DFT results

Crystal, Symmetry, System, Method, Result, measured
CoNi3Si8, Cmmm, -, DFT (PBEsol), cell length a 7.568 angstrom; b-axis length 10.70 angstrom; c lattice constant 3.790 angstrom, -
Pt3Hg, Pm-3m, "Zn dopant on a Hg site (ZnHg), 1 out of 8", DFT (r2SCAN), cell length a 4.022 angstrom; average nearest-neighbor distance at the 12-coordinate dopant site 2.782 angstrom; change in cell volume per atom -1.189 %, -
LaAlTe3, I-4m2, -, DFT (PBEsol), cell length a 4.391 angstrom; c lattice constant 18.72 angstrom; theoretical density 5.048 g cm⁻³; average distance from each atom to its closest neighbor 2.837 angstrom; shortest interatomic distance 2.658 angstrom, -
InGaAlSb3, Imm2, -, DFT (PBEsol), cell length a 4.434 angstrom; b-axis length 4.442 angstrom; c lattice constant 18.70 angstrom; theoretical density 5.202 g cm⁻³; average distance from each atom to its closest neighbor 2.690 angstrom; shortest interatomic distance 2.664 angstrom, -
ordered Al0.4In0.2Ga0.4P0.6As0.4, Cm, -, DFT (PBE), cell length a 13.33 angstrom; b-axis length 4.010 angstrom; c lattice constant 9.850 angstrom; theoretical density 3.991 g cm⁻³; average distance from each atom to its closest neighbor 2.429 angstrom; angle between the a and c axes of the conventional cell 119.5 deg, -
LaPd2Sb2, P4/nmm, "Ca dopant on a La site (CaLa), 1 out of 6", DFT-LDA, cell length a 4.593 angstrom; c lattice constant 10.35 angstrom; average nearest-neighbor distance at the 18-coordinate dopant site 3.528 angstrom; change in cell volume per atom -0.153 %, -
ordered MoS0.75Se1.25, P3m1, "P dopant on a S site (PS) (site 1 of 3), x_P = 11.1%", PBE+D3(BJ), cell length a 3.234 angstrom; c lattice constant 24.67 angstrom; average nearest-neighbor distance at the 3-coordinate dopant site 2.437 angstrom; change in cell volume per atom -0.802 %, -
CsKHI, P4mm, -, DFT-LDA, cell length a 4.538 angstrom; c lattice constant 7.541 angstrom, -
VMoNi4, C2/m, -, DFT (PBE), cell length a 4.451 angstrom; b-axis length 7.658 angstrom; c lattice constant 4.449 angstrom; theoretical density 8.866 g cm⁻³; average distance from each atom to its closest neighbor 2.537 angstrom; angle between the a and c axes of the conventional cell 109.4 deg, -
orthorhombic MoGe2, -, -, DFT (PBEsol), cell length a 6.323 angstrom; b-axis length 3.435 angstrom; c lattice constant 8.550 angstrom, "a = 6.343, b = 3.451, c = 8.582 Å (diffraction, on the paper's own axes)"
ordered Al0.5Ga0.5P, P-4m2, "Si dopant on an Al site (SiAl), 1 out of 8", DFT (PBE), cell length a 3.870 angstrom; c lattice constant 5.522 angstrom; average nearest-neighbor distance at the 4-coordinate dopant site 2.292 angstrom; change in cell volume per atom -0.987 %, -
YCoO3, R-3c, -, DFT (PBEsol), cell length a 5.329 angstrom; c lattice constant 12.14 angstrom; theoretical density 6.535 g cm⁻³; average distance from each atom to its closest neighbor 1.959 angstrom; shortest interatomic distance 1.899 angstrom, -
antiferrodistortive SrTiO3, -, -, DFT-LDA, cell length a 5.435 angstrom; c lattice constant 7.751 angstrom, "a = 5.51, c = 7.798 Å (tetragonal, below 105 K)"
ordered In0.4Ga0.4Al0.2As, R3m, -, DFT (PBEsol), cell length a 4.127 angstrom; c lattice constant 50.70 angstrom; theoretical density 5.133 g cm⁻³; average distance from each atom to its closest neighbor 2.499 angstrom; shortest interatomic distance 2.444 angstrom, -
tetragonal Nb4N3, -, "S dopant on a N site (SN) (site 1 of 2), 1 out of 15", DFT (PBE), cell length a 4.442 angstrom; c lattice constant 8.745 angstrom; average nearest-neighbor distance at the 6-coordinate dopant site 2.408 angstrom; change in cell volume per atom 3.022 %, -
WSTe, R3m, -, PBE+D3(BJ), cell length a 3.324 angstrom; c lattice constant 19.13 angstrom; theoretical density 9.344 g cm⁻³; average distance from each atom to its closest neighbor 2.523 angstrom; average spacing between neighboring layers 6.378 angstrom, -